Computed values

| crystal | symmetry | system | theory | remark | result | observed |
|---|---|---|---|---|---|---|
| AlGaP2 | No. 156 | +1% equibiaxial strain in (0001) | GGA-PBEsol | - | strain normal to the (0001) plane -0.441 % | - |
| CF4 | No. 43 | - | HSE06+D3 | - | electron effective mass 0.68 electron masses | - |
| CaSe3TeZn3 | No. 160 | - | GGA-PBEsol | doubtful: the cell is unstable against strain in DFT | elastic constant C11 61.73 GPa; elastic constant C12 48.64 GPa; elastic constant C13 31.94 GPa; elastic constant C33 97.83 GPa; elastic constant C44 -72.90 GPa | - |
| Ag2MgSSnTe3 | No. 9 | - | HISS | - | volume 30.8 Å³ per atom | - |
| AuP2Si4 | No. 12 | - | SevenNet-0 (machine-learned potential) | - | bulk modulus 117 GPa | - |
| SnHg3Se4 | I-42m | +2% uniaxial strain along [100], other dimensions held | r2SCAN+rVV10 | - | theoretical smallest direct gap 1.172 eV | - |
| H4PtSr2 | No. 139 | - | GGA-PBEsol | without LO-TO splitting | highest zone-center phonon 1988 cm⁻¹ | - |
| CHfN4Ta4 | No. 160 | - | SCAN+rVV10 | doubtful: it includes the strain energy of another functional's geometry | formation energy -1.13 eV per atom | - |
| Hf2N7Ti3V2 | No. 160 | - | PET-OMat-S (machine-learned potential) | - | lowest optical phonon at the zone centre (negative if imaginary) 78.40 cm⁻¹ | - |
| CaRhFeP2 | I-4m2 | - | HSE | - | density of states within about 0.2 eV of the Fermi level 0.215 states/eV per atom | - |
| MnSe4Si | No. 12 | - | PBEsol+DMFT | - | largest lasting moment of a d shell in the paramagnet 3.098 μB; largest instantaneous moment of a d shell 3.338 μB | - |
| Hf4Mn2Fe3Co3 | C2/m | - | GGA-PBEsol | - | formation energy -0.35 eV per atom | - |
| 21H-CSi | - | -1% equibiaxial strain in (0001) | r²SCAN | - | electron effective mass 0.49 electron masses | unstrained CSi (phase not stated): electron mass = 0.6 m_e (mean value) |
| Ba2CoB2O6 | R-3m | +3.6% biaxial strain in the (0001) plane | HSEsol | - | magnetic moment 0.27 μB per atom | - |
| M-carbon (C) | - | - | LCBOP (force field) | - | volume 6.0 Å³ per atom | C (Fd-3m): volume = 5.67 Å³/atom (303 K, diffraction) |
| SiSn | No. 156 | - | GW (G0W0@HSE06) | - | theoretical band gap 0.95 eV | - |